Calculated properties

Q: What does HSE06 give for a (001) slab of PdTiSi in Pnma, no. 62 (d_slab = 3.7 Å)?
A: The work function is 3.70 eV.

Q: What does r2SCAN give for a (001) slab of Ti4C2O in C2/m, no. 12 (d_slab = 4.6 Å)?
A: The work function is 4.69 eV.

Task: estimate the PBEsol result for a (101) film of Au2LaCa2 (film thickness ~8 Å, plane indexed on the ordered lattice, Sr replacing the outermost Ca atoms).
Answer: work function 2.79 eV

Q: What does r2SCAN give for Mg4SiGe in P4/mmm, no. 123?
A: The bulk modulus is 58 GPa.

Q: What does LDA+SOC give for Ni3Pd in R-3m, no. 166?
A: The net moment is 0.52 μB/atom.
Measurements on Ni0.75Pd0.25 (alloy, Fm-3m) find a saturation moment per atom of 0.59 μB.

Q: What does TM give for Pt in Fm-3m?
A: The volume is 15.1 Å³/atom.
Measurements on it find a volume of 15.09 Å³/atom (diffraction).

Task: estimate the HISS result for Sn substituting for Zn in ZnNiMg4 in Fmmm, no. 69 (sublattice concentration 1/4).
Answer: density of states within about 0.4 eV of the Fermi level 0.288 states/eV per atom

Task: estimate the r2SCAN+rVV10 result for W3S2Te2Se2 in Imm2, no. 44 (remark: doubtful: the gap is so narrow that the bands may be inverted).
Answer: hole mass (harmonic mean over directions) 0.661 m_e